First-principles data

compound & space group & case & theory & remark & calculated smallest direct band-gap energy Eg,dir [eV] & lab value \\
\hline
NaCl-type BaS & - & - & BEEF-vdW & - & 2.53 & smallest direct gap = 3.94 eV (NaCl structure, 2 K, at X) \\
Eu2ZnGe2OS6 & P-421m & - & r²SCAN+D4 & - & 0.18 & band gap = 2.35 eV (powder, diffuse reflectance) \\
rock salt CaSe & Fm-3m, No. 225 & using the r2SCAN-rVV10 relaxed structure & an optimally tuned hybrid with spin-orbit coupling & - & 4.77 & smallest direct gap = 4.9 eV \\
orthorhombic Ba4Ru3O10 & Cmce, No. 64 & - & BEEF-vdW & - & 0.26 & - \\
monoclinic B2S3 & P21/c, No. 14 & - & BLYP & it relaxed far from the starting structure & 2.70 & - \\
orthorhombic Rb2AgVS4 & Fddd, No. 70 & - & BLYP & - & 1.44 & - \\
monoclinic CsBa2SnS4Cl & P21/c, No. 14 & - & HSE06, corrected for spin-orbit coupling & - & 3.74 & - \\
Na2MoO4 & Fd-3m & - & optB88-vdW & - & 4.34 & optical gap = 4.57 eV (absorption edge from [F(R)hv]^2 plot, UV-Vis diffuse reflectance) \\
wolframite-type MgWO4 & - & r2SCAN-optimized structure & PBE0 & - & 5.70 & band gap = 4.06 eV (wolframite, monoclinic) \\
Cu2ZnSnS4 & I-4 & - & hybrid DFT (HSE06) & - & 1.43 & - \\
AuI & P42/ncm & - & hybrid DFT (HSE06) & - & 3.51 & - \\
monoclinic HfO2 & P21/c, No. 14 & r2SCAN-optimized structure & DD-r²SCANH with spin-orbit coupling & - & 6.61 & smallest direct gap = 5.61 eV (monoclinic, powder, 300 K, diffuse reflectance) \\
rock salt SrSe & Fm-3m, No. 225 & - & hybrid DFT (HSE06) & - & 3.73 & smallest direct gap = 4.47 eV (NaCl structure, 2 K, at X) \\
tetragonal Cs2Hg6S7 & P42nm, No. 102 & - & PBE0 & - & 2.05 & band gap = 1.61 eV \\
PbCl2-type ThS2 & Pnma, No. 62 & - & r²SCAN+rVV10 & - & 1.31 & - \\
zinc blende ZnS & F-43m, No. 216 & - & hybrid DFT (HSE06) & - & 3.28 & band gap = 3.6 eV (β, 0 K) \\
cubic LiCu3TiS4 & P-43m, No. 215 & r2SCAN-optimized structure & HSE06 with spin-orbit coupling & - & 3.03 & - \\
monoclinic Tl2Te & C2/c, No. 15 & - & r²SCAN+rVV10 & - & 0.78 & - \\
CuFeS2 & I-42d & on the r2SCAN structure & G0W0 from r²SCAN+U & - & 1.32 & CuFeS2 (I-42d): smallest direct gap = 0.76 eV (film, spectroscopic ellipsometry) \\
Pb2Nb2O3(SeO3)4 & C2/c & on the r2SCAN structure & G0W0 from HSE06 & - & 4.95 & - \\
tetragonal CsAuI3 perovskite & I4/mmm, No. 139 & - & r²SCAN, corrected for spin-orbit coupling & - & 0.73 & band gap = 1.31 eV (mixed-valence double perovskite, direct) \\
orthorhombic RuGa2 & Fddd, No. 70 & - & HSEsol & - & 1.58 & - \\
Tl2TeBr6 & P4/mnc & on the r2SCAN+rVV10 structure & G0W0 from r²SCAN & - & 3.46 & optical gap = 2.06 eV (optical) \\
orthorhombic GeS2 & Fdd2 & - & PBE0 & it relaxed far from the starting structure & 4.34 & - \\
NbI5 & P-1 & on the r2SCAN+rVV10 structure & evGW0 & - & 1.83 & - \\
orthorhombic Ba2TiGe2O8 & Cmm2, No. 35 & - & r²SCANh & - & 5.47 & - \\
cubic BaF2 & - & - & r²SCAN-L & - & 7.01 & smallest direct gap = 11.0 eV (fluorite, single crystal, Γ15-Γ1 interband transition, above exciton peak, reflection spectra) \\
rhombohedral Li2BeF4 & R-3, No. 148 & - & RPBE & - & 7.69 & - \\
cubic BaB6 & Pm-3m, No. 221 & - & B3LYP & - & 1.03 & - \\
1T-ZrS2 & P-3m1 & - & B3LYP & it relaxed far from the starting structure & 2.97 & - \\
tetragonal KAg2PS4 & I-42m, No. 121 & r2SCAN-optimized structure & G0W0 from r²SCAN & - & 3.21 & - \\
orthorhombic LaFeO3 & Pnma & on the r2SCAN+U structure & LC-ωPBE & - & 8.89 & - \\